First-principles data

[hybrid DFT (HSE06)] BaHgSe₂ [Amm2, #38]: computed lowest direct bandgap = 2.111 eV [lab value: BaHgSe2 (Pmc21): band gap = 1.56 eV (optical diffuse reflectance spectroscopy)]
[r2SCAN+D3(BJ)] F₆NO₂Pd [Cmmm, #65], at 1.5 GPa: N(E) within ~0.2 eV of EF = 0.501 states/eV per atom, spin polarisation of the electronic states near the Fermi level = -92.19 %, maximum local spin moment = 0.375 μ_B